compound & symmetry & system & theory & computed band gap [eV] & experiment \\
\hline
tetragonal As2 Au1 In3 Te2 & P-4m2, tetragonal & at 6 GPa & HISS & 0.60 & - \\
tetragonal Br5 Cs1 In4 & I4/m, tetragonal & - & DFT (PBEsol) & 1.70 & - \\
BaHOBr & P63mc & - & HSEsol+SOC & 5.64 & - \\
tetragonal Al1 B1 In2 P4 & I-42m, tetragonal & - & DFT (PBEsol) & 1.04 & - \\
hexagonal F2 H1 Li1 & P6₃/mmc, hexagonal & - & TM & 8.08 & - \\
trigonal C1 Ga1 Ta1 Ti1 & P-3m1, trigonal & - & DFT (PBEsol) & 0.00 & - \\
trigonal Cd5 Hg3 S8 & P3m1, trigonal & - & hybrid DFT (HSE06) & 1.23 & - \\
Zn2SnSiP4 & I-4 & - & DFT (LDA) & 1.17 & - \\
orthorhombic Al1 Cu1 Ru2 & Pmmm, orthorhombic & in the Pt₂CuAl lattice & DFT (LDA) & 0.00 & - \\
tetragonal Ge1 Si9 & I-4, tetragonal & - & WC & 0.48 & - \\
BaSrCa2O2Te2 & P3m1 & - & TASK & 3.78 & - \\
Ni5Sn & R32 & - & hybrid DFT (HSE06) & 0.00 & - \\
orthorhombic Al1 As1 P3 Sb3 & Amm2, orthorhombic & - & HSEsol & 0.00 & - \\
tetragonal Cd1 Rh5 & P4/mmm, tetragonal & +1.2% [110] uniaxial strain & hybrid DFT (HSE06) & 0.00 & - \\
trigonal Ac2 O3 & P-3m1, trigonal & at 16 GPa & AM05 & 3.83 & - \\
monoclinic Si3 Sn5 & Cm, monoclinic & - & revPBE0 & 1.05 & - \\
tetragonal Al1 Cu2 In1 S4 & I-42m, tetragonal & in the Cu₂GaAlS₄ lattice & DFT (LDA) & 0.74 & - \\
spinel Mg₂GeO₄ & - & - & DFT (PBEsol) & 3.23 & Mg2GeO4 (spinel, Fd-3m): optical gap = 5.1 eV (film, spectroscopic ellipsometry) \\
BaNiSn3 & I4mm & on the lattice of SrNiSn3 & HISS+SOC & 0.00 & - \\
tetragonal Hg1 Sb2 & I4₁22, tetragonal & - & DFT (PBEsol) & 0.00 & - \\
monoclinic Ca5 Se6 Sr1 & C2/m, monoclinic & - & DFT (LDA) & 1.93 & - \\
triclinic La4 Na2 O1 S11 Ta2 & P1, triclinic & at 4.5 GPa & revPBE0 & 2.86 & - \\
trigonal Sc₂CH₂ & P-3m1, trigonal & ε_biax = +1% in the (0001) plane & hybrid DFT (HSE06) & 0.00 & - \\
orthorhombic Al3 In1 P4 & Pmm2, orthorhombic & - & r²SCAN+D3(BJ) & 1.83 & - \\
Mg4Pt2GaSi & P-6m2 & - & hybrid DFT (HSE06) & 0.00 & - \\
Ca2AlGa3Te8 & Pm & - & hybrid DFT (HSE06) & 1.21 & - \\
rhombohedral Al5 As4 In2 P3 & R3m, rhombohedral & - & DFT (r2SCAN) & 1.18 & - \\
Tl3VSe4 & I-43m & +1.5% biaxial strain in the (111) plane & mBJ & 1.76 & - \\
monoclinic Ge1 Pt3 Si2 & Cm, monoclinic & - & vdW-DF3-opt2 & 0.00 & - \\
rhombohedral F6 Na1 Os1 & R-3m, rhombohedral & - & r²SCAN+D3(BJ) & 1.94 & - \\
hexagonal Fr3 I1 O1 & P6₃/mmc, hexagonal & - & HISS & 2.81 & - \\
rock-salt HfN & Fm-3m, cubic & ε_biax = +2% in the (111) plane & DFT (PBEsol) & 0.00 & unstrained HfN (Fm-3m): band gap = 0 eV (a metal, no gap) \\